Simulation summary

EAM (force field) run on cubic TaAlCu4 (F-43m) (remark: without LO-TO splitting) finished: highest Γ-point phonon frequency = 370 cm⁻¹
MACE-MPA-0+D3(BJ) (machine-learned potential) run on rhombohedral In4Se3S (R3m), -1% uniaxial strain along [11-20] (remark: without LO-TO splitting) finished: highest Γ-point phonon frequency = 269 cm⁻¹
PET-OMAD-S (machine-learned potential) run on trigonal RbIrTe2 (P-3m1) (remark: without LO-TO splitting) finished: highest Γ-point phonon frequency = 174 cm⁻¹
GGA-PBEsol run on orthorhombic Pt2IrAg (Pmmm) (remark: without LO-TO splitting) finished: highest Γ-point phonon frequency = 196 cm⁻¹
MACE-MPA-0 (machine-learned potential) run on Zn2SSe (I-42d), -0.5% biaxial strain in the (110) plane (remark: without LO-TO splitting) finished: highest Γ-point phonon frequency = 290 cm⁻¹
HSE run on hexagonal Sc3Sn (P63/mmc) (remark: without LO-TO splitting) finished: highest Γ-point phonon frequency = 260 cm⁻¹
r2SCAN+D3(BJ) run on monoclinic FrAgCu2Se2 (C2/m), +2% biaxial strain in the (010) plane, other dimensions held (remark: without LO-TO splitting) finished: highest Γ-point phonon frequency = 328 cm⁻¹
GGA-PBEsol run on Nb2Pt (I4/mcm), +1.6% biaxial strain in the (001) plane, other dimensions held (remark: without LO-TO splitting) finished: highest Γ-point phonon frequency = 262 cm⁻¹
GGA-PBEsol run on tetragonal Ag2CdGeS4 (I-42m), -1% uniaxial strain along [100] (remark: without LO-TO splitting) finished: highest Γ-point phonon frequency = 366 cm⁻¹
r²SCAN run on zinc-blende BP (F-43m), +3% shear strain between [001] and [110] (remark: without LO-TO splitting) finished: highest Γ-point phonon frequency = 838 cm⁻¹; vs experiment: unstrained BP (zinc blende, F-43m): highest zone-centre phonon 794 cm⁻¹ (300 K, Raman scattering)
LDA run on VRu2Zn (P4/mmm), -1.5% uniaxial strain along [110] (remark: doubtful: the differences between the cells may be largely numerical noise or rounding; without LO-TO splitting) finished: highest Γ-point phonon frequency = 259 cm⁻¹
HSE12 run on orthorhombic TiRhPdAg (Pmmm) (remark: without LO-TO splitting) finished: highest Γ-point phonon frequency = 246 cm⁻¹
HSE run on tetragonal YCuSn (P4/nmm) (remark: without LO-TO splitting) finished: highest Γ-point phonon frequency = 188 cm⁻¹
r²SCAN run on cubic MgZrPd2 (Fm-3m) (remark: without LO-TO splitting) finished: highest Γ-point phonon frequency = 261 cm⁻¹
GGA-PBEsol run on rhombohedral In4NP2As (R3m), at 8 GPa (remark: without LO-TO splitting) finished: highest Γ-point phonon frequency = 529 cm⁻¹
MEAM (force field) run on tetragonal CoPd3 (P4/mmm) (remark: without LO-TO splitting) finished: highest Γ-point phonon frequency = 295 cm⁻¹
GGA-PBEsol run on cubic Pd3Zn (Pm-3m), +0.75% biaxial strain in the (001) plane (remark: without LO-TO splitting) finished: highest Γ-point phonon frequency = 230 cm⁻¹
LDA run on trigonal SrCaNCl (P-3m1) (remark: without LO-TO splitting) finished: highest Γ-point phonon frequency = 507 cm⁻¹
r2SCAN+D3(BJ) run on monoclinic iodyl fluoride (Cc), +3% biaxial strain in the (010) plane (remark: doubtful: it relaxed to a cell whose proportions differ from the given one's by over 8%; without LO-TO splitting) finished: highest Γ-point phonon frequency = 892 cm⁻¹
GGA-PBEsol run on tetragonal Ag3Cu (I4/mmm) (remark: without LO-TO splitting) finished: highest Γ-point phonon frequency = 192 cm⁻¹
HSE06+D3 run on hexagonal close-packed argon, at 8 GPa (remark: without LO-TO splitting) finished: highest Γ-point phonon frequency = 196 cm⁻¹
HSE run on orthorhombic barium thiosilicate (Ama2) (remark: without LO-TO splitting) finished: highest Γ-point phonon frequency = 533 cm⁻¹
r²SCAN run on SrPt2Cu3 (P6/mmm), on the lattice of SrPt2Au3 (remark: without LO-TO splitting) finished: highest Γ-point phonon frequency = 123 cm⁻¹
r2SCAN+D4 run on rhombohedral CdLaLuSiO6 (R3) (remark: without LO-TO splitting) finished: highest Γ-point phonon frequency = 736 cm⁻¹
r²SCAN run on hexagonal HfZr2 (P6/mmm), -1% biaxial strain in the (0001) plane (remark: without LO-TO splitting) finished: highest Γ-point phonon frequency = 166 cm⁻¹
r²SCAN run on ScAlN2 (C2/m) (remark: without LO-TO splitting) finished: highest Γ-point phonon frequency = 723 cm⁻¹
GFN1-xTB (tight binding) run on B2NP (P-4m2) (remark: without LO-TO splitting) finished: highest Γ-point phonon frequency = 945 cm⁻¹
r²SCAN run on rutile GeO2 (P42/mnm), -0.75% biaxial strain in the (110) plane (remark: without LO-TO splitting) finished: highest Γ-point phonon frequency = 872 cm⁻¹; vs experiment: unstrained GeO2 (rutile, P42/mnm): highest zone-centre phonon 870 cm⁻¹ (B2g Raman)
r²SCAN run on monoclinic BeZn3Se4 (Pm), +0.8% biaxial strain in the (010) plane (remark: without LO-TO splitting) finished: highest Γ-point phonon frequency = 458 cm⁻¹
HISS run on rhombohedral NiCoO2 (R-3m) (remark: without LO-TO splitting) finished: highest Γ-point phonon frequency = 819 cm⁻¹
r²SCAN run on rhombohedral HgZn3S4 (R3m) (remark: without LO-TO splitting) finished: highest Γ-point phonon frequency = 340 cm⁻¹
HSE06+D3(BJ) run on As2Se3 (C2/m), -1.5% uniaxial strain along [100] (remark: without LO-TO splitting) finished: highest Γ-point phonon frequency = 262 cm⁻¹